When Fe9Ti3O16 (P-1) is calculated with HSE06, the calculated least direct gap is 1.68 eV. We ran HSE06 on triclinic C3BiH9 (#2) and found that its calculated least direct gap is 4.58 eV, its calculated band gap with spin-orbit coupling is 4.40 eV and its calculated least direct gap with spin-orbit coupling is 4.45 eV. We ran r²SCAN on KZn2(HPO4)(PO4) (P-1) and found that its calculated least direct gap is 4.77 eV. We ran r²SCAN on trigonal copper chromium disulfide (CuCrS2) (#156) and found that its calculated least direct gap is 1.14 eV. Experimentally, CuCrS2 (R3m) has a smallest direct gap of 1.21 eV (nanostructure, UV-vis-NIR absorption). We ran HSE06 on trigonal Cd3PCl3 (#164) and found that its calculated least direct gap is 3.07 eV and its calculated band gap with spin-orbit coupling is 2.92 eV. Experiment gives Cd3PCl3 (phase not stated) an optical gap of 2.7 eV (UV-visible absorption). When monoclinic Cd2CoNpO6 (#14) is calculated with HSE06, the calculated least direct gap is 3.07 eV. When trigonal TlAgTeBr6 (#149) is calculated with r2SCAN+rVV10, the calculated least direct gap is 1.86 eV and the calculated band gap with spin-orbit coupling is 1.37 eV. When In(O2)F4 (C2/m) is calculated with r2SCAN+rVV10, the calculated least direct gap is 1.30 eV. We ran HSE06 on C12H9N3O2S (P-1) and found that its calculated least direct gap is 3.18 eV and its calculated band gap with spin-orbit coupling is 3.18 eV. We ran HSE06 on orthorhombic Cu2In2O5 (#33) and found that its calculated least direct gap is 2.54 eV. When monoclinic C18H18O (#4) is calculated with HSE06, the calculated least direct gap is 3.57 eV and the calculated band gap with spin-orbit coupling is 3.49 eV. When scheelite-type lanthanum arsenate is calculated with HSE06, the calculated least direct gap is 6.28 eV and the calculated band gap with spin-orbit coupling is 6.28 eV. We ran HSE06 on monoclinic C12H14I2N2 (#14) and found that its calculated least direct gap is 1.96 eV, its calculated band gap with spin-orbit coupling is 1.73 eV and its calculated least direct gap with spin-orbit coupling is 1.76 eV. We ran HSE06 on BaCa2V2O8 (R-3m) and found that its calculated least direct gap is 5.33 eV and its calculated band gap with spin-orbit coupling is 5.10 eV. We ran HSE06 on Rb2YPuSe4 (P2/m) and found that its calculated least direct gap is 1.99 eV. When monoclinic RbKSiTe2S (#12) is calculated with HSE06, the calculated least direct gap is 2.54 eV, the calculated band gap with spin-orbit coupling is 2.42 eV and the calculated least direct gap with spin-orbit coupling is 2.44 eV. When Rb2AuHCl6 (I4/mmm) is calculated with HSE06, the calculated least direct gap is 2.68 eV, the calculated band gap with spin-orbit coupling is 2.64 eV and the calculated least direct gap with spin-orbit coupling is 2.69 eV. We ran HSE06 on monoclinic Li3IrO4 (#12) and found that its calculated least direct gap is 2.28 eV. We ran HSE06 on Rb4P3 (Cmcm) and found that its calculated least direct gap is 0.79 eV. We ran HSE06 on ekanite (Ca2ThSi8O20) and found that its calculated least direct gap is 6.79 eV, its calculated band gap with spin-orbit coupling is 6.78 eV and its calculated least direct gap with spin-orbit coupling is 6.78 eV. When hexagonal CsCr3S3 (#176) is calculated with HSE06, the calculated least direct gap is 1.87 eV. We ran r²SCAN on K2SeBr2F4 (I4/mmm) and found that its calculated least direct gap is 2.13 eV. When monoclinic Cs3BiPu2Te6 (#12) is calculated with HSE06, the calculated least direct gap is 2.26 eV. We ran HSE06 on Bi2O3 (P21/c) and found that its calculated least direct gap is 3.41 eV, its calculated band gap with spin-orbit coupling is 3.11 eV and its calculated least direct gap with spin-orbit coupling is 3.15 eV. Experiment gives Bi2O3 (α, monoclinic, P21/c) a band gap of 2.8 eV. Experiment gives Bi2O3 (β, tetragonal, P-421c) a band gap of 2.58 eV. When tetragonal LiAl2PN4 (#121) is calculated with HSE06, the calculated least direct gap is 5.12 eV and the calculated band gap with spin-orbit coupling is 4.38 eV. We ran HSE06 on monoclinic InTiI4 (#12) and found that its calculated least direct gap is 1.41 eV and its calculated band gap with spin-orbit coupling is 1.03 eV. When monoclinic Fr2Mg2Po3 (#12) is calculated with HSE06, the calculated least direct gap is 1.42 eV, the calculated band gap with spin-orbit coupling is 0.91 eV and the calculated least direct gap with spin-orbit coupling is 0.92 eV. When monoclinic C11H9BrO4 (#4) is calculated with HSE06, the calculated least direct gap is 2.93 eV and the calculated band gap with spin-orbit coupling is 2.93 eV. We ran HSE06 on monoclinic NaLiPbSe2 (#12) and found that its calculated least direct gap is 2.20 eV, its calculated band gap with spin-orbit coupling is 1.88 eV and its calculated least direct gap with spin-orbit coupling is 1.98 eV. We ran HSE06 on tetragonal Sr2CuGe2O7 (#113) and found that its calculated least direct gap is 3.81 eV. When tetragonal MgZnSn2As4 (#82) is calculated with GW (G0W0 from r2SCAN), the calculated least direct gap is 1.04 eV, the quasiparticle weight at valence top is 0.74, the quasiparticle weight at conduction bottom is 0.76, the calculated band gap with spin-orbit coupling is 0.95 eV and the calculated least direct gap with spin-orbit coupling is 0.95 eV. We ran r2SCAN+rVV10 on monoclinic Tl4OIF (#11) and found that its calculated least direct gap is 2.07 eV and its calculated band gap with spin-orbit coupling is 1.59 eV.